{"formula": "MgSn3O4", "case": "sheet", "xc": "PBEsol+U", "electron band mass [mₑ]": 0.61}
{"formula": "InScSi2O7", "sg": "C2", "case": "under uniaxial strain of +3% in the [010] direction", "xc": "DFT-PBE", "strain energy per atom [meV per atom]": 4.545, "uniaxial stress (+ tensile, − compressive) [GPa]": 4.150}
{"formula": "ZnGeHf2P4", "sg": "I-4", "xc": "PET-MAD-S 1.6 (machine-learned potential)", "heat of formation [eV/atom]": -0.39}
{"formula": "Mn3Cs2N2Se", "sg": "P6/mmm", "xc": "DFT (LDA)", "remark": "not the ground state; doubtful: it includes the strain energy of another functional's geometry", "heat of formation [eV/atom]": 0.34}
{"formula": "Ti4S4Te3Se", "case": "sheet", "xc": "DFT-PBE", "remark": "doubtful", "E_vac − EF [eV]": 4.77}
{"formula": "fcc Ru", "xc": "DFT-PBE", "remark": "doubtful", "mass density [g/cc]": 12.14, "lab value": "Ru (hcp, P63/mmc): density = 12.2 g/cm³ (293 K)"}
{"formula": "ZrWMnOs", "sg": "I-4m2", "xc": "DFT-r2SCAN", "remark": "doubtful: it includes the strain energy of another functional's geometry", "heat of formation [eV/atom]": -0.04}
{"formula": "α-GaN", "case": "under uniaxial strain of +0.5% in the [11-20] direction", "xc": "GFN1-xTB (tight binding)", "remark": "without LO-TO splitting", "top zone-centre optical mode [cm⁻¹]": 460, "lab value": "unstrained GaN (P63mc): highest zone-centre phonon = 692 cm⁻¹ (300 K, inelastic x-ray scattering)"}
{"formula": "TiPO4", "sg": "Cmcm", "case": "+0.5% (010) biaxial strain", "xc": "PET-OMAD-S (machine-learned potential)", "volume per atom [Å3/atom]": 10.7, "lab value": "unstrained TiPO4 (Cmcm): volume = 11.09 Å³/atom (diffraction)"}
{"formula": "SnCoFeMn", "sg": "F-43m", "xc": "optB88-vdW", "heat of formation [eV/atom]": 0.03}
{"formula": "MgZn2O3", "sg": "Cm", "case": "-1% biaxial strain in the (010) plane", "xc": "DFT-PBE", "directionally averaged hole effective mass (harmonic mean) [mₑ]": 0.707, "strain energy per atom [meV per atom]": 1.514, "average in-plane normal stress (+ tensile, − compressive) [GPa]": -1.714}
{"formula": "ZnSnSSe", "sg": "P3m1", "xc": "DFT-PBE", "lowest q = 0 optical phonon frequency ν_opt (minus sign if imaginary) [cm⁻¹]": 31.90}
{"formula": "normal spinel Ga2MgO4", "xc": "DFT-PBEsol", "computed lowest direct bandgap [eV]": 3.018}
{"formula": "Sr2TiZrS6", "sg": "P4/mmm", "xc": "DFT-PBE", "remark": "doubtful: it includes the strain energy of another functional's geometry", "heat of formation [eV/atom]": -1.57}
{"formula": "ordered Hf0.5Zr0.5O2", "sg": "P21", "xc": "MACE-MPA-0 (machine-learned potential)", "heat of formation [eV/atom]": -3.63}
{"formula": "Hf4ScN5", "sg": "I4/m", "xc": "DFT-PBEsol", "volume per atom [Å3/atom]": 11.3}
{"formula": "Hf3C2", "sg": "P63/mmc", "case": "at 1.5 GPa", "xc": "DFT-r2SCAN", "relative volume change [%]": -0.985}
{"formula": "cubic SrF2", "sg": "Fm-3m", "xc": "GW (G0W0@PBE)", "computed band gap Eg [eV]": 10.23}
{"formula": "SnCdRh2", "sg": "Fm-3m", "case": "external pressure of 2.5 GPa", "xc": "DFT-PBE", "density of states N(E) averaged over approximately EF ± 0.2 eV [states/eV per atom]": 0.597, "avg. Fermi velocity vF [10⁵ m/s]": 3.865}
{"formula": "Fe2PBr", "sg": "R-3m", "case": "at 9 GPa", "xc": "WC", "net magnetization [Bohr magnetons per atom]": 0.48}
{"formula": "In4NPAs2", "sg": "P1", "case": "P1 ordering, 58% unlike pairs", "xc": "DFT-PBE", "remark": "doubtful: it relaxed to a cell whose proportions differ from the given one's by over 8%", "heat of formation [eV/atom]": -0.04}
{"formula": "NbSe2", "case": "sheet", "xc": "DFT-PBE", "remark": "without LO-TO splitting", "top zone-centre optical mode [cm⁻¹]": 285}
{"formula": "24R-SiC", "case": "-1.2% (0001) biaxial strain", "xc": "MACE-MPA-0 (machine-learned potential)", "strain energy per atom [meV per atom]": 5.496, "average in-plane normal stress (+ tensile, − compressive) [GPa]": -7.067}
{"formula": "Co4GeSi3", "sg": "R3", "xc": "MACE-MPA-0 (machine-learned potential)", "heat of formation [eV/atom]": -0.50}